{"formula": "CdZn5O6", "sg": "P3m1", "case": "+0.5% biaxial strain in the (0001) plane", "xc": "DFT-LDA", "remark": "doubtful: the gap is so narrow that the bands may be crossed or inverted", "calculated band-gap energy [eV]": 0.1}
{"formula": "cubic SnTe2", "sg": "Fd-3m, no. 227", "xc": "DFT (PBE)", "density of states N(E) averaged over approximately EF ± 0.4 eV [states/eV per atom]": 0.644}
{"formula": "C15 HfZn2", "sg": "Fd-3m", "xc": "MACE-MPA-0 (machine-learned potential)", "bulk modulus K [GPa]": 106}
{"formula": "trigonal LiGaSSe", "sg": "P3m1, no. 156", "case": "biaxial ε∥ = +2%, (0001) plane", "xc": "PBE+D3(BJ)", "strain perpendicular to the (0001) plane [%]": -1.010}
{"formula": "rhombohedral In2Ga3NAs4", "sg": "R3m, no. 160", "xc": "SevenNet-l3i5+D3(BJ) (machine-learned potential)", "bulk modulus K [GPa]": 59}
{"formula": "tetragonal BaCaFe2O6", "sg": "P4/mmm, no. 123", "case": "spin-paired calculation", "xc": "SCAN", "density of states N(E) averaged over approximately EF ± 0.2 eV [states/eV per atom]": 1.359}
{"formula": "trigonal LiSrVF6", "sg": "P-31c, no. 163", "xc": "PBE+U", "a-axis lattice constant [angstrom]": 5.304, "length of lattice vector c [angstrom]": 10.55, "experiment": "a = 5.202, c = 10.39 Å (LiCaAlF6 type)"}
{"formula": "rhombohedral SrCaO2", "sg": "R-3m, no. 166", "case": "uniaxial strain ε = -2.4% along [0001]", "xc": "DFT (PBE)", "hole eff. mass (directional harmonic avg.) [m_0]": 0.862, "strain energy per atom [meV per atom]": 4.409, "axial stress under uniaxial loading (tensile positive) [GPa]": -3.653}
{"formula": "full-Heusler VFe2Al", "xc": "DFT (PBEsol)", "bulk modulus K [GPa]": 239}
{"formula": "Ba2ZnMoO6", "sg": "Fm-3m", "xc": "DFT (PBEsol)", "a-axis lattice constant [angstrom]": 8.092, "D_calc [g/cm3]": 6.669, "mean nearest-neighbor separation [angstrom]": 2.132, "experiment": "a = 8.103 Å"}
{"formula": "SnSTe", "case": "2D slab", "xc": "PW91+SOC", "density of states N(E) averaged over approximately EF ± 0.2 eV [states/eV per atom]": 0.678}
{"formula": "V2AlC MAX phase", "sg": "P63/mmc", "xc": "MACE-MPA-0 (machine-learned potential)", "V/N [Å^3/atom]": 12}
{"formula": "hexagonal TiMoS2Te2", "sg": "P-6m2, no. 187", "case": "(0001) plane strained biaxially by +1.5%, remaining dimensions unchanged", "xc": "r2SCAN+rVV10", "magnetic moment [Bohr magnetons per atom]": 0.0}
{"formula": "1T-PtTe2", "case": "under 1.5 GPa pressure", "xc": "PBE+D3(BJ)", "a-axis lattice constant [angstrom]": 4.039, "length of lattice vector c [angstrom]": 5.011, "D_calc [g/cm3]": 10.56, "mean nearest-neighbor separation [angstrom]": 2.696, "d_min(Te–first shell) [angstrom]": 2.696, "maximum first-shell Te–neighbour separation r_max [angstrom]": 2.696, "experiment": "PtTe2 (CdI2 type, P-3m1) at ambient pressure: a = 4.01, c = 5.201 Å, density = 9.8 g/cm³ (single crystal, slightly Pt-deficient, trace S, hydrostatic weighing)"}
{"formula": "tetragonal TlInTe2", "sg": "I4/mcm, no. 140", "xc": "DFT (PBEsol)", "V/N [Å^3/atom]": 32, "experiment": "volume = 32.28 Å³/atom (diffraction)"}
{"formula": "tetragonal LuNbO4", "sg": "P-4m2, no. 115", "case": "keeping the ScNbO4 lattice", "xc": "LAK", "hole eff. mass (directional harmonic avg.) [m_0]": 1.411}
{"formula": "hexagonal Eu4OBr6", "sg": "P6_3mc, no. 186", "xc": "PBE+U", "calculated k-mesh bandgap (can be wider than the actual bandgap, values under 0.1 eV given as 0) [eV]": 2.44}
{"formula": "cubic ZnS", "xc": "PBE+D3(BJ)", "V/N [Å^3/atom]": 19, "experiment": "volume = 19.84 Å³/atom (diffraction)"}
{"formula": "Lu2GaAlO6", "sg": "C2/m", "xc": "DFT (PBE)", "V/N [Å^3/atom]": 11}
{"formula": "rhombohedral LiAgNb2O6", "sg": "R3, no. 146", "case": "(0001) plane strained biaxially by +3.6%, remaining dimensions unchanged", "xc": "PET-OMAD-S (machine-learned potential)", "strain energy per atom [meV per atom]": 29.87, "average in-plane stress (σxx + σyy)/2 (tensile > 0) [GPa]": 10.15}
{"formula": "orthorhombic SiSe2", "case": "biaxial ε∥ = -1.5%, (100) plane", "xc": "HSE06@PBE", "calculated band-gap energy [eV]": 2.6, "experiment": "unstrained SiSe2 (phase not stated): band gap = 2.4 eV"}
{"formula": "CuAu-ordered AlGaAs2", "sg": "P-4m2, no. 115", "case": "(110) plane strained biaxially by +3%, remaining dimensions unchanged", "xc": "HSE06 hybrid DFT", "calculated lowest direct band-gap energy E_dir [eV]": 1.171}
{"formula": "rhombohedral ZnCdSn2O6", "sg": "R3, no. 146", "case": "under 10 GPa pressure", "xc": "MACE-MPA-0 (machine-learned potential)", "V/N [Å^3/atom]": 12}
{"formula": "tetragonal CaSc2ZrO6", "sg": "I-42m, no. 121", "xc": "SevenNet-l3i5 (machine-learned potential)", "V/N [Å^3/atom]": 12}